Simulation summary

DFT (PBE) predicts that Ge3Mo2Si5Ta2 (space group Amm2) has a volume per atom of 14.9 Å³ per atom.
PBE+D3(BJ)-ATM gives yttria (space group P-3m1) (fixed La2O3 cell) (remark: without LO-TO splitting) a highest Γ-point phonon frequency of 412 cm-1. When unstrained Y2O3 (Ia-3) is measured, the highest zone-centre phonon is 592 cm⁻¹ (powder, Raman).
Stillinger-Weber (force field) gives ordered CdS0.75Se0.25 (space group Pm) a volume per atom of 25.5 Å³ per atom.
DFT (PBEsol) gives copper indium diselenide (space group P3m1) (-1% (0001) biaxial strain) (remark: without LO-TO splitting) a highest Γ-point phonon frequency of 226 cm-1. In experiments on unstrained CuInSe2 (I-42d), the highest zone-centre phonon is 212 cm⁻¹ (unpolarised far-infrared reflectivity).